How well do first-principles methods describe calcite-type AlBO3 (R-3c)?

Volume: calculated: PET-OMat-S (machine-learned potential) 8.14 Å³/atom; AFQMC on the volume (with the RPA's size correction and r2SCAN's curve) 7.94 Å³/atom; PBE0 7.89 Å³/atom; PBEsol 7.943 Å³/atom; MACE-MPA-0 (machine-learned potential) 8.25 Å³/atom; LDA 7.742 Å³/atom; PET-OMAD-S (machine-learned potential) 7.941 Å³/atom; HSE06+D3 7.76 Å³/atom; r2SCAN+D4 7.86 Å³/atom; PBE 8.16 Å³/atom; r2SCAN 7.91 Å³/atom; HSE06 7.89 Å³/atom; RPBE 8.345 Å³/atom; HSEsol 7.75 Å³/atom | expt.: 7.91 Å³/atom (diffraction)
Lattice constant a: calculated: PBEsol 4.478 Å; HSE06 4.46 Å; PBE 4.506 Å; r2SCAN 4.465 Å | expt.: 4.464 Å (diffraction)
Lattice constant c: calculated: PBEsol 13.72 Å; r2SCAN 13.73 Å; HSE06 13.75 Å; PBE 13.92 Å | expt.: 13.745 Å (diffraction)
Bulk modulus: calculated: PBEsol 217 GPa; AFQMC on the volume (with the RPA's size correction and r2SCAN's curve) 217 GPa; AFQMC on the volume (with the RPA's size correction) 217 GPa; the RPA on the bulk modulus (on r2SCAN's orbitals) 220 GPa; r2SCAN+rVV10 231 GPa; PBE 202.8 GPa; PET-OMat-S (machine-learned potential) 199.7 GPa; HSE06 225 GPa; MACE-MPA-0 (machine-learned potential) 215.6 GPa; r2SCAN 227 GPa; PET-OMAD-S (machine-learned potential) 204 GPa | expt.: 207.2 GPa (synchrotron powder XRD in a diamond anvil cell at room temperature)